Simulation summary

| Compound | Space group | System | Theory | Remark | Result | expt. |
|---|---|---|---|---|---|---|
| CdMnAsCl | R3m, no. 160 | (10-10) in-plane biaxial strain of +2% | PBE | not the ground state | lattice constant a 4.203 Å; lattice constant c 21.58 Å; density 4.104 g/cm³; mean distance to the nearest neighbour 2.548 Å; shortest distance from Mn to its first shell of neighbours 2.510 Å; longest distance from Mn to its first shell of neighbours 2.584 Å | - |
| high tridymite (SiO2) | - | - | PBE | - | lattice constant a 5.306 Å; lattice constant c 8.660 Å; density 1.890 g/cm³; mean distance to the nearest neighbour 1.624 Å; shortest distance from Si to its first shell of neighbours 1.624 Å; longest distance from Si to its first shell of neighbours 1.624 Å | a = 5.04, c = 8.25 Å (high tridymite (hexagonal), high-temperature form), density 2.2 g/cm³ (high tridymite, given as specific gravity) |
| HfSn3O8 | Cmmm | at 1.5 GPa | r²SCAN | - | lattice constant a 7.224 Å; lattice constant b 10.12 Å; lattice constant c 3.542 Å; density 8.500 g/cm³; mean distance to the nearest neighbour 2.179 Å; shortest distance from Hf to its first shell of neighbours 2.174 Å | - |
| Zn2SnSiO6 | R3, no. 146 | (0001) in-plane biaxial strain of +2.4% | PBEsol | - | lattice constant a 5.200 Å; lattice constant c 13.47 Å; density 5.901 g/cm³; mean distance to the nearest neighbour 1.894 Å; shortest distance from O to its first shell of neighbours 1.802 Å; longest distance from O to its first shell of neighbours 2.069 Å | - |
| L12 ScPt3 | - | - | PBEsol | - | lattice constant a 3.953 Å; density 16.95 g/cm³; mean distance to the nearest neighbour 2.795 Å | a = 3.958 Å (ordered Cu3Au type) |
| CdCl2-type MnCl2 | - | - | rev-vdW-DF2 | not the ground state | lattice constant a 3.661 Å; lattice constant c 17.39 Å; density 3.106 g/cm³; mean distance to the nearest neighbour 2.530 Å; shortest distance from Mn to another atom 2.530 Å | a = 3.69, c = 17.51 Å (C19), density 2.98 g/cm³ (scacchite, specific gravity) |
| BiPO4 | Cmcm | - | PBEsol | - | lattice constant a 6.995 Å; lattice constant b 6.349 Å; lattice constant c 7.187 Å; density 6.325 g/cm³; mean distance to the nearest neighbour 1.690 Å; shortest distance from P to its first shell of neighbours 1.543 Å | BiPO4 (P21/m): density 6.323 g/cm³ |
| Hf2SnGeO8 | Cmmm | +0.5% biaxial strain in the (001) plane | PBEsol | - | lattice constant a 6.678 Å; lattice constant b 6.737 Å; lattice constant c 6.225 Å; density 8.020 g/cm³; mean distance to the nearest neighbour 1.982 Å; shortest distance from Sn to its first shell of neighbours 2.044 Å | - |
| Sr2NbTiO6 | P4/mmm | +2% uniaxial strain along [001] | PBE | - | lattice constant a 3.987 Å; lattice constant c 8.171 Å; density 5.267 g/cm³; mean distance to the nearest neighbour 2.155 Å; shortest distance from Ti to its first shell of neighbours 1.994 Å; longest distance from Ti to its first shell of neighbours 2.037 Å | - |
| KAu3S2 | C2/m, no. 12 | +2.25% [001] uniaxial strain | r²SCAN | - | lattice constant a 17.85 Å; lattice constant b 4.414 Å; lattice constant c 8.915 Å; density 7.293 g/cm³; mean distance to the nearest neighbour 2.473 Å; shortest distance from S to its first shell of neighbours 2.307 Å | - |
| W4S3Se4Te | Cm, no. 8 | +0.8% [010] uniaxial strain | r2SCAN+D3(BJ) | - | lattice constant a 26.75 Å; lattice constant b 3.303 Å; lattice constant c 5.655 Å; density 8.665 g/cm³; mean distance to the nearest neighbour 2.472 Å; shortest distance from Te to its first shell of neighbours 2.696 Å | - |
| WNb3S8 | P-6m2 | +1% biaxial strain in the (0001) plane | PBE+D3(BJ) | - | lattice constant a 3.295 Å; lattice constant c 23.84 Å; density 5.327 g/cm³; mean distance to the nearest neighbour 2.457 Å; shortest distance from S to its first shell of neighbours 2.437 Å; longest distance from S to its first shell of neighbours 2.467 Å | - |
| CuZr | Cm, no. 8 | (001) in-plane biaxial strain of +1% | r²SCAN | - | lattice constant a 6.636 Å; lattice constant b 8.314 Å; lattice constant c 5.202 Å; density 7.336 g/cm³; mean distance to the nearest neighbour 2.638 Å; shortest distance from Zr to its first shell of neighbours 2.646 Å | unstrained CuZr (amorphous, metallic glass): density 7.33 g/cm³ |
| M'-YTaO4 | P2/c, no. 13 | (100) in-plane biaxial strain of -1% | PBEsol | - | lattice constant a 5.138 Å; lattice constant b 5.368 Å; lattice constant c 5.234 Å; density 7.732 g/cm³; mean distance to the nearest neighbour 1.975 Å; shortest distance from Ta to its first shell of neighbours 1.875 Å | YTaO4 (M' monoclinic, P2/c): density 7.55 g/cm³ (lightly doped phosphor); YTaO4 (P2/c): a = 5.109, c = 5.296 Å (powder, synchrotron X-ray diffraction, on the paper's own axes) |
| YScIn2N4 | Pm, no. 6 | (001) in-plane biaxial strain of +3% | r²SCAN | - | lattice constant a 5.903 Å; lattice constant b 3.439 Å; lattice constant c 10.76 Å; density 6.476 g/cm³; mean distance to the nearest neighbour 2.346 Å; shortest distance from In to its first shell of neighbours 2.324 Å | - |
| KCrAs2S7 | C2 | +0.8% biaxial strain in the (001) plane | PBEsol | - | lattice constant a 8.931 Å; lattice constant b 9.876 Å; lattice constant c 6.308 Å; density 2.808 g/cm³; mean distance to the nearest neighbour 2.306 Å; shortest distance from S to its first shell of neighbours 2.166 Å | - |